Calculations on Ba2GdTaO6 in Fm-3m (on the lattice of Ba2ScTaO6) with PBEsol+SOC yield a net magnetic moment of 0.7 μB/atom.
Calculations on HfVSi in P4/nmm with PBEsol+SOC yield a density of states within about 0.2 eV of the Fermi level of 0.454 states/eV per atom.
With PET-OMAD-S (machine-learned potential), we obtain for tetragonal In4PAsSb2 in P-42m, tetragonal a volume of 31 Å³/atom.
With GGA-PBEsol, we obtain for monoclinic Lu2AlSn3O6 in C2/m, monoclinic (on the lattice of Lu2ScSn3O6) a lowest optical phonon at the zone centre (negative if imaginary) of 46.45 cm⁻¹.
With GGA-PBEsol, we obtain for monoclinic LiAg2NbSe3S in Cm, monoclinic a bulk modulus of 19 GPa.
With DD-RSH-CAM, we obtain for bcc SF6 in Im-3m a computed smallest direct gap of 15.71 eV.
Calculations on cubic RbGaH4 in F-43m, cubic (-0.5% biaxial strain in the (111) plane) with GGA-PBEsol yield a lowest optical phonon at the zone centre (negative if imaginary) of 81.30 cm⁻¹, a mean electronic relative permittivity of 2.839, a long-wavelength refractive index (mean over directions) of 1.685 and a birefringence (extraordinary less ordinary index) of -0.001.
With HSE, we obtain for orthorhombic CuCrO2 in Cmcm, orthorhombic (remark: doubtful) a formation energy of -1.7 eV/atom. When CuCrO2 (delafossite 3R, R-3m) is measured, the formation enthalpy is -670.8 kJ/mol, or -1.738 eV/atom (powder, 298 K, third-law analysis of literature emf data with measured heat capacity).